Simulation summary

According to DFT (PBEsol), YGaAl2N4 in Cm has a S-wave velocity of the polycrystalline material of 3.563 km/s and a Debye temperature from elastic constants of 514.3 K. According to MACE-MPA-0 (machine-learned potential), Y4PbGe7 in Cm has a S-wave velocity of the polycrystalline material of 2.147 km/s and a Debye temperature from elastic constants of 250.9 K. According to hybrid DFT (HSE06), Al2STe2 in Imm2 has a S-wave velocity of the polycrystalline material of 2.094 km/s and a Debye temperature from elastic constants of 222.3 K. At the DFT (PBEsol) level, Ba4SeTe3 in Cmmm shows a S-wave velocity of the polycrystalline material of 1.899 km/s and a Debye temperature from elastic constants of 183.7 K. According to DFT (r2SCAN), Gd3InO in P-4m2 has a S-wave velocity of the polycrystalline material of 2.257 km/s and a Debye temperature from elastic constants of 264.4 K. At the DFT (r2SCAN) level, BaCa3P4As4 in Cm shows a S-wave velocity of the polycrystalline material of 2.575 km/s and a Debye temperature from elastic constants of 297.8 K. At the PET-MAD-S 1.6 (machine-learned potential) level, Ag3C3N3Te2S in Cm shows a S-wave velocity of the polycrystalline material of 1.195 km/s and a Debye temperature from elastic constants of 134.0 K. At the DFT (PBEsol) level, In4BiP3 in P-43m shows a S-wave velocity of the polycrystalline material of 2.132 km/s and a Debye temperature from elastic constants of 233.0 K. According to hybrid DFT (HSE06), CsKLi2ZrTe4 in P2 has a S-wave velocity of the polycrystalline material of 1.230 km/s and a Debye temperature from elastic constants of 122.1 K. According to PET-OMat-S (machine-learned potential), Cd2ZnHgTe4 in Pm has a S-wave velocity of the polycrystalline material of 1.577 km/s and a Debye temperature from elastic constants of 161.1 K. According to DFT (PBEsol), ZnCdHg3STe4 in Cm has a S-wave velocity of the polycrystalline material of 1.497 km/s and a Debye temperature from elastic constants of 159.3 K. At the DFT (PBEsol) level, Li2BaSnTe2Se2 in Fmm2 shows a S-wave velocity of the polycrystalline material of 1.687 km/s and a Debye temperature from elastic constants of 182.3 K. According to DFT (PBEsol), hcp lithium in P63/mmc (remark: doubtful) has a S-wave velocity of the polycrystalline material of 2.872 km/s and a Debye temperature from elastic constants of 353.4 K. Experimentally, it has a Debye temperature of 355 K (hcp, calorimetric). Experimentally, Li (Im-3m) has a transverse speed of sound of 2.29 km/s (polycrystal, 295 K, ultrasonic pulse-echo). According to PET-MAD-S 1.6 (machine-learned potential), La6AsP2Sb3 in C2/m has a S-wave velocity of the polycrystalline material of 2.517 km/s and a Debye temperature from elastic constants of 262.9 K. At the MACE-MPA-0 (machine-learned potential) level, CdHgZnSe3 in Cc shows a S-wave velocity of the polycrystalline material of 1.607 km/s and a Debye temperature from elastic constants of 176.7 K. According to rev-vdW-DF2, Pt3Mg in Cmmm has a S-wave velocity of the polycrystalline material of 2.202 km/s and a Debye temperature from elastic constants of 295.5 K. At the DFT (PBEsol) level, Y2Pt2Au in Immm shows a S-wave velocity of the polycrystalline material of 1.702 km/s and a Debye temperature from elastic constants of 208.1 K. According to PET-MAD-S 1.6 (machine-learned potential), CuAgCd2Ga2Se6 in P1 has a S-wave velocity of the polycrystalline material of 1.808 km/s and a Debye temperature from elastic constants of 206.7 K. According to MACE-MPA-0 (machine-learned potential), W2V3MoCr2 in I4mm has a S-wave velocity of the polycrystalline material of 2.942 km/s and a Debye temperature from elastic constants of 408.9 K. According to PET-OMat-S (machine-learned potential), TaV2Ru3Co3Pt3 in P-1 has a S-wave velocity of the polycrystalline material of 3.276 km/s and a Debye temperature from elastic constants of 453.8 K. According to PET-OMat-S (machine-learned potential), FeMo5Ge2 in P-4m2 has a S-wave velocity of the polycrystalline material of 3.089 km/s and a Debye temperature from elastic constants of 420.8 K. At the DFT (PBEsol) level, GdTi2Mn3 in P4/mmm (remark: not the ground state) shows a S-wave velocity of the polycrystalline material of 2.478 km/s and a Debye temperature from elastic constants of 336.5 K. At the SevenNet-l3i5 (machine-learned potential) level, Cd4STeSe2 in Pc shows a S-wave velocity of the polycrystalline material of 1.581 km/s and a Debye temperature from elastic constants of 169.9 K. According to Stillinger-Weber (force field), Zn2Cd3S3Te2 in C2 has a S-wave velocity of the polycrystalline material of 2.385 km/s and a Debye temperature from elastic constants of 267.6 K. According to DFT (r2SCAN), ordered Ge0.25Si0.75 in Cmcm has a S-wave velocity of the polycrystalline material of 4.591 km/s and a Debye temperature from elastic constants of 550.0 K. According to PET-OMat-S (machine-learned potential), RbMgAsBr3Cl3 in P1 has a S-wave velocity of the polycrystalline material of 1.413 km/s and a Debye temperature from elastic constants of 146.2 K. At the SevenNet-l3i5 (machine-learned potential) level, KRb3Br2Cl2F4 in Amm2 shows a S-wave velocity of the polycrystalline material of 1.316 km/s and a Debye temperature from elastic constants of 145.5 K. At the DFT (PBEsol) level, KYIn2I2Cl4 in P1 shows a S-wave velocity of the polycrystalline material of 1.022 km/s and a Debye temperature from elastic constants of 103.7 K. According to DFT (PBEsol), Li2Mg2TlGaO6 in C2 has a S-wave velocity of the polycrystalline material of 3.563 km/s and a Debye temperature from elastic constants of 548.1 K. According to DFT (PBEsol), GeBiF5 in C2/c has a S-wave velocity of the polycrystalline material of 1.428 km/s and a Debye temperature from elastic constants of 177.2 K. At the DFT (PBEsol) level, NiMo3Se8 in R-3 shows a S-wave velocity of the polycrystalline material of 2.735 km/s and a Debye temperature from elastic constants of 342.3 K. According to DFT (r2SCAN), ScSn2NbO6 in Amm2 has a S-wave velocity of the polycrystalline material of 2.601 km/s and a Debye temperature from elastic constants of 359.8 K.